With PBEsol, we obtain for lithium (Li) (No. 229) a ν (Hill average) of 0.359. Experiment gives it a Poisson's ratio of 0.359 (bcc). With LDA, we obtain for zinc-blende SnGe a ν (Hill average) of 0.228, a polycrystalline longitudinal sound velocity of 4.245 km/s, a polycrystalline shear wave velocity of 2.520 km/s and a ΘD (elastic) of 276.1 K. With PBE, we obtain for gallium phosphide (GaP) a ν (Hill average) of 0.228, a polycrystalline longitudinal sound velocity of 6.016 km/s, a polycrystalline shear wave velocity of 3.571 km/s and a ΘD (elastic) of 427.6 K. Experiment gives GaP (F-43m) a Poisson's ratio of 0.307 (zincblende), a longitudinal speed of sound of 6.32 km/s (298 K), a transverse speed of sound of 3.75 km/s and a Debye temperature of 444 K (from elastic constants). With r2SCAN, we obtain for CsCl-type AlRu a ν (Hill average) of 0.275, a polycrystalline longitudinal sound velocity of 6.865 km/s, a polycrystalline shear wave velocity of 3.827 km/s and a ΘD (elastic) of 535.9 K. When AlRu (Pm-3m) is measured, the Poisson's ratio is 0.28 (polycrystal, experimental column of Table 8).